compound  symmetry  case  expt.  theory  remark  result
Y5ScN6  C2/m  -  -  PET-MAD-S 1.6 (machine-learned potential)  -  lowest optical phonon at the zone centre (negative if imaginary) 133.4 cm⁻¹; mean lattice thermal conductivity at 300 K 7.669 W/(m K); mean lattice thermal conductivity at 300 K with a single isotope of each element 7.670 W/(m K)
BiAsSe₃  R3m  at 3 gigapascals  -  r²SCAN+D3(BJ)  -  calculated band gap 0.39 eV
AgAuSnO₂  C2/c  -  -  r²SCAN  -  mean distance from Sn to its 4 nearest neighbours 2.226 Å
Ga₂STe₂  Imm2  at 6 gigapascals  -  PET-MAD-S 1.6 (machine-learned potential)  -  volume 24.9 Å³/atom
ScAg  Cmcm  -  -  r²SCAN  -  lowest optical phonon at the zone centre (negative if imaginary) 88.32 cm⁻¹
La2IrCuC  P4/mmm  -  -  r²SCAN  -  density of states within about 0.2 eV of the Fermi level 0.405 states/eV per atom; Drude plasma energy (mean over directions) 4.046 eV; Drude plasma energy (in the basal plane) 3.806 eV; Drude plasma energy (along c) 4.487 eV; resistivity times mean free path, ρλ (mean over directions) 19.32 10⁻¹⁶ Ω m²; resistivity times mean free path, ρλ (in the basal plane) 20.71 10⁻¹⁶ Ω m²
Ti2SiGeO8  I-4m2  -  -  HISS  -  calculated band gap 5.27 eV
SrCaBi₂O₆  R3  (10-10) biaxial strain, ε = -0.75%  -  HSE06  -  calculated band gap 3.45 eV
Al₃P₂As  P-4m2  -  -  GFN1-xTB (tight binding)  -  volume 21.5 Å³/atom
LaHf2In3  P4/mmm  -  -  r²SCAN  -  density of states within about 0.2 eV of the Fermi level 0.637 states/eV per atom
WTiSiGe3  C2  -  -  rev-vdW-DF2  doubtful: it includes the strain energy of another functional's geometry  formation energy -0.11 eV/atom
VMn3Ga2C2  P3m1  -  -  PET-OMat-S (machine-learned potential)  -  volume 11.4 Å³/atom
BaCaSi₄  P-3m1  -  -  HSE06  doubtful: it includes the strain energy of another functional's geometry  formation energy -0.36 eV/atom
zinc metatitanate  Cmc2₁  ε_[010] = +3%, uniaxial  -  r²SCAN  -  energy relative to the unstrained cell 4.612 meV/atom; uniaxial stress, positive in tension 4.528 GPa
BeZn₂Ge₃As₆  C2  -  -  PBEsol  without LO-TO splitting  highest zone-center phonon frequency 524 cm-1
TiAu₂  I4/mmm  -  -  r²SCAN  -  formation energy -0.48 eV/atom
TiSi2-type RuAl₂  -  -  -  HSE06  -  lowest optical phonon at the zone centre (negative if imaginary) 134.5 cm⁻¹
CaYPt₂  P4/mmm  ε_[001] = +0.75%, uniaxial  -  HSE06  without LO-TO splitting  highest zone-center phonon frequency 225 cm-1
C3A  I4/mmm  at 6 gigapascals  Ca3Al2O6 (phase not stated) at ambient pressure: density 3.038 g/cm³ (298 K, cubic)  r²SCAN  -  lattice constant a 3.613 Å; lattice constant c 18.62 Å; density 3.691 g/cm³; mean distance to the nearest neighbour 1.937 Å; mean distance from the Al site to its 5 nearest neighbours 1.828 Å
Ca₃PBr₃  Pm-3m  ε_[001] = -1.5%, uniaxial  -  r²SCAN  without LO-TO splitting  highest zone-center phonon frequency 250 cm-1
B₄PBiSb₂  R3m  -  -  LDA  -  lowest optical phonon at the zone centre (negative if imaginary) 69.03 cm⁻¹
Ru₂Al₃  I4/mmm  (110) biaxial strain, ε = -1.5%  -  HSE06  -  volume 13.1 Å³/atom
SrScGa  P4/nmm  same cell size and shape as SrScSn  -  GAM  doubtful: it relaxed to a cell whose proportions differ from the given one's by over 8%  density of states within about 0.2 eV of the Fermi level 1.408 states/eV per atom
zinc-blende HgSe  F-43m  -  volume 27.98 Å³/atom (diffraction)  BEEF-vdW  -  volume 31.9 Å³/atom
RbLiMgCl4  I4mm  -  -  optB88-vdW  doubtful: it includes the strain energy of another functional's geometry  formation energy -2.03 eV/atom
vanadium(IV) telluride  P-6m2  (0001) biaxial strain, ε = -1%  -  r²SCAN+rVV10  -  largest spin moment on one atom 1.239 μB; energy relative to the unstrained cell 2.176 meV/atom; mean in-plane stress, positive in tension -1.314 GPa
GaAlB2N4  Pm  -  -  r²SCAN  -  hole mass (harmonic mean over directions) 0.745 m_e
LaPtIrGe₂  I-4m2  -  -  PBEsol  -  lowest optical phonon at the zone centre (negative if imaginary) 89.27 cm⁻¹; resistivity from phonons at 300 K (in the basal plane) 52.05 μΩ cm; resistivity from phonons at 300 K (along c) 28.66 μΩ cm; electron-phonon coupling constant λ 0.460; electrons' mean free path at 300 K 4.754 nm
Mg₂Zn₃Se₅  I-4m2  -  -  PET-OMAD-S (machine-learned potential)  -  formation energy -0.88 eV/atom
InGaB₂N₄  I-42m  -  -  HLE17  -  calculated smallest direct gap 2.295 eV
Cu₂AgZn  P4/mmm  same cell size and shape as Pd₂AgZn  -  HSE03  -  density of states within about 0.2 eV of the Fermi level 0.289 states/eV per atom; mean Fermi velocity 10.55 10⁵ m/s
MgCu₂Ga  C2/m  -  -  HSE06  -  calculated band gap 0.00 eV